DFT results

Crystal & Space group & System & Functional & Remark & Result & measured \\
\hline
In5AlAs6 & P-4m2 & on the lattice of In5AlP6 & r²SCAN & - & calculated Eg 1.0 eV & - \\
HfS3 & P21/m & -4.5% uniaxial strain along [010] & HSE06+D3(BJ) & - & calculated minimum vertical band gap 1.569 eV & HfS3 (monoclinic ZrSe3-type, P21/m): smallest direct gap = 2.3 eV (nanostructure, UV-vis-NIR absorption) \\
ordered W0.25Mo0.75 & Immm & lattice fixed to that of TiMo3 & GGA-PBEsol & without LO-TO splitting & top zone-centre optical mode 274 cm⁻¹ & - \\
Ba3PtAu2P3 & R32 & - & r²SCAN & - & mass density 7.976 g/cc; mean NN distance 2.761 Å; cell length a 7.478 Å; cell length c 14.11 Å; average of the 3 shortest interatomic distances from the P site 2.493 Å & - \\
Ga2AlAs3 & P-3m1 & - & PET-MAD-S 1.6 (machine-learned potential) & - & min. optical phonon freq. at Γ (imag. as negative) 42.17 cm⁻¹ & - \\
MgCdZn2S4 & P-42m & +2% biaxial strain in the (001) plane & r²SCAN & - & calculated minimum vertical band gap 2.470 eV & - \\
CaCdZnTe2Se & C2 & - & GGA-PBEsol & - & average volume per atom 32 A^3/atom & - \\
TlGaSSe & P63mc & (0001)-plane biaxial strain: +3.6% & rVV10 & - & strain component in the direction normal to (0001) -2.695 % & - \\
ordered Sc0.75Al0.25N & Pm-3m & - & HSE & - & calculated Eg 1.5 eV & - \\
RbCdSbBr2Cl4 & C2 & - & r²SCAN & - & static dielectric constant ε0 12 & - \\
NaAgF2 & P21/m & - & WC & - & calculated Eg 0.7 eV & - \\
NbNi2Si2 & P4/mbm & - & PET-OMat-S (machine-learned potential) & - & min. optical phonon freq. at Γ (imag. as negative) 79.21 cm⁻¹ & - \\
RbTlPdF3Br & Pm & - & r²SCAN & - & average volume per atom 22 A^3/atom & - \\
MgZnTe2 & P-4m2 & -2.4% uniaxial strain along [001] & DD-r2SCANH & - & calculated minimum vertical band gap 2.751 eV & - \\
Zr2AuZn & P4/mmm & - & GGA-PBEsol & - & elastic stiffness coefficient c13 123.4 GPa; elastic stiffness coefficient c33 165.6 GPa; elastic stiffness coefficient c44 67.94 GPa; Drude ħω_p (rms average over x, y and z) 5.129 eV; ab-plane unscreened plasma frequency 5.374 eV; ωp ∥ c 4.599 eV & - \\
CrWPt10 & I4/mmm & - & r2SCAN+rVV10 & - & DOS within ~0.4 eV of EF 1.032 states/eV per atom; spin polarization P close to the Fermi level -4.51 %; maximum local spin moment 2.380 μ_B & - \\
kesterite-type Cu2MnGeS4 & - & - & r²SCAN & - & mass density 4.186 g/cc; mean NN distance 2.283 Å; cell length a 5.318 Å; cell length c 10.74 Å; average of the 4 shortest interatomic distances from the Cu site 2.300 Å & Cu2MnGeS4 (orthorhombic, Pmn21): density = 4.0999 g/cm³ (X-ray density) \\
PdAu4Sn & C2/m & - & r²SCAN & - & DOS within ~0.2 eV of EF 0.319 states/eV per atom & - \\
Ti2CSi MAX phase & - & - & PET-MAD-S 1.6 (machine-learned potential) & - & min. optical phonon freq. at Γ (imag. as negative) 121.1 cm⁻¹ & - \\
CsVOBrCl3 & P1 & (100)-plane biaxial strain: -1% & OFR2 & - & strain-induced change in total energy 0.405 meV atom⁻¹; average in-plane normal stress (+ tensile, − compressive) -0.195 GPa & - \\
HfPdNi2Ge2 & P4mm & - & GGA-PBEsol & doubtful & ωp ∥ c 2.740 eV & - \\
Cs2La2ZnCdTe6 & Amm2 & - & HSE & doubtful: it includes the strain energy of another functional's geometry & formation energy referenced to the Cmcm phases of CsLaCdTe3 and CsLaZnTe3 0.304 meV atom⁻¹ & - \\
Cd4Zn4S5Se3 & R3m & lattice fixed to that of Mg4Zn4S5Se3 & HISS & - & calculated minimum vertical band gap 2.246 eV & - \\
WHfZrO6 & P312 & - & r²SCAN & doubtful: the cells may be in different spin or electronic states, so their differences needn't come from the stated change & min. optical phonon freq. at Γ (imag. as negative) 53.14 cm⁻¹ & - \\